According to DD-r2SCANH with spin-orbit coupling, triclinic Ba10Bi7Nb3O30 (space group P-1) has a calculated band gap of 1.8 eV.
In experiments on AgAlO2 (Pna21), the band gap is 2.95 eV (powder). At the an optimally tuned hybrid with spin-orbit coupling level, hexagonal AgAlO2 (silver aluminium oxide) (space group P6_3/mmc) shows a calculated band gap of 3.6 eV.
At the DD-r2SCANH with spin-orbit coupling level, trigonal BaZnO2 (barium zinc oxide) (space group P3_121) shows a calculated band gap of 5.0 eV.
According to HSE06, monoclinic Ca8Ga8O19 (space group Cm) has a calculated band gap of 4.1 eV.
According to HSE06, hexagonal La2Si3O9 (space group P6_3/m) has a calculated band gap of 6.1 eV.
According to r2SCAN, SrCa2Ir (space group Cmcm) has a calculated band gap of 0.0 eV.
Measurements on GaAlO3 (alloy, R-3c) find a band gap of 6.45 eV (film, XPS energy-loss onset). According to HSE06, β-GaAlO3 has a calculated band gap of 5.3 eV.
According to r2SCAN+rVV10, Sr2CdBr6 (space group P21/c) has a calculated band gap of 4.0 eV.